AlBP2 (P3m1, trigonal), -1% biaxial strain in the (11-20) plane | HSE06@PBE | computed band-gap energy 0.97 eV
zinc-blende GaP (F-43m) | DFT-LDA | computed band-gap energy 1.46 eV; vs measured: band gap 2.3 eV (zinc-blende, indirect)
2H-SnS2, -0.8% biaxial strain in the (0001) plane | GW (G₀W₀@PBE) | computed band-gap energy 2.04 eV; vs measured: unstrained SnS2 (P-3m1): band gap 2.28 eV (single crystal, 300 K, indirect, XPS and IPES)
Be2SeS (P-4m2), 3 + 3 superlattice | WC | computed band-gap energy 3.35 eV
ordered ZnS0.5Se0.5 (P-4m2, tetragonal) | GW (G₀W₀@PBE) | computed band-gap energy 2.67 eV
AlBN2 (R3m, rhombohedral), -1% biaxial strain in the (11-20) plane | GW (G₀W₀@PBE) | computed band-gap energy 4.59 eV
InRh (Pm-3m, cubic), on the lattice of YRh | GGA-PBEsol | computed band-gap energy 0.00 eV
tetragonal MgH2 | HSE06@PBE | computed band-gap energy 4.79 eV
hcp Zn (P6_3/mmc, hexagonal), +2.4% uniaxial strain along [11-20] | GGA-PBE | computed band-gap energy 0.00 eV; vs measured: unstrained Zn (P63/mmc): band gap 0 eV (a metal, no gap)
zinc-blende GaAs | HSE06@PBE | computed band-gap energy 1.25 eV; vs measured: band gap 1.35 eV (direct)
B1 LiBr | HSE06@PBE | computed band-gap energy 6.29 eV; vs measured: band gap 7.6 eV
SrFI (P4/nmm), on the lattice of BaFI | GGA-PBEsol | computed band-gap energy 3.92 eV